formula	symmetry	system	method	calculated band gap [eV]	lab value
Ga₂InPAs₂	P3m1, trigonal	(0001) plane strained biaxially by -3%	HSE	1.02	-
Ag₂CdZrSSe₃	Amm2, orthorhombic	-	r²SCAN	0.96	-
C₁₀H₆Cl₂N₂O₄	P1̄, triclinic	-	r²SCAN+D4	1.53	-
β-InSe	P63/mmc	started as P63/mmc	HSE06+D3(BJ)	1.22	band gap = 1.34 eV (12 K, photoluminescence)